Simulation summary

Experiment gives unstrained SnF2 (P212121) a volume of 18.11 Å³/atom (diffraction). According to LAK, tetragonal SnF2 (+1% (001) biaxial strain) has a volume of 18.2 Å³ per atom.
At the PBE+D3 level, CuSn2ZnO4 (P4mm) (at 1.5 GPa) shows a density of states within about 0.2 eV of the Fermi level of 0.220 states/eV per atom.
At the r2SCAN+rVV10 level, hexagonal Ni3SnBi (P-6m2, hexagonal) (remark: doubtful: it includes the strain energy of another functional's geometry) shows a formation energy of 0.05 eV per atom.
At the PBE level, ZrPtSi (F-43m) shows a calculated band gap of 1.31 eV.
According to PBEsol, Hf2Sn2SeS7 (P1) (+1.5% biaxial strain in the (001) plane) (remark: doubtful: the gap is so narrow that the bands may be inverted) has a hole mass (harmonic mean over directions) of 0.718 m_e.
At the PBE level, tetragonal HfSnTe4 (P4/mmm, tetragonal) (pressurized to 1 GPa) shows a lattice constant a of 4.961 Å, a lattice constant c of 7.638 Å, a density of 7.135 g/cm³, a mean distance to the nearest neighbour of 3.059 Å and a mean distance from the Te site to its 9 nearest neighbours of 3.335 Å.
Measurements on HfCo (Pm-3m) find a volume of 15.84 Å³/atom (diffraction). According to r²SCAN, CsCl-type HfCo has a volume of 15.8 Å³ per atom.
According to PBEsol, a sheet of TiSn2S6 has a calculated smallest direct gap of 0.903 eV.
At the vdW-DF-C09 level, trigonal HgZnSSe (P3m1, trigonal) (+1% (11-20) biaxial strain, out-of-plane dimension fixed) shows a calculated band gap of 0.00 eV.
At the PBE level, a free-standing 2D crystal of TiVSe2Te2 shows a density of states within about 0.2 eV of the Fermi level of 0.529 states/eV per atom, a spin polarisation near the Fermi level of 41.25 % and a largest spin moment on one atom of 1.161 μB.
At the r²SCAN level, cubic Ca6BiSiN2 (Fm-3m, cubic) shows a bulk modulus of 61 GPa.
At the LDA level, trigonal Ga2AlN3 (P3m1, trigonal) (+3% strain applied along the [11-20] axis) shows a lowest optical phonon at the zone centre (negative if imaginary) of 121.0 cm⁻¹, a mean electronic relative permittivity of 5.328 and a long-wavelength refractive index (mean over directions) of 2.308.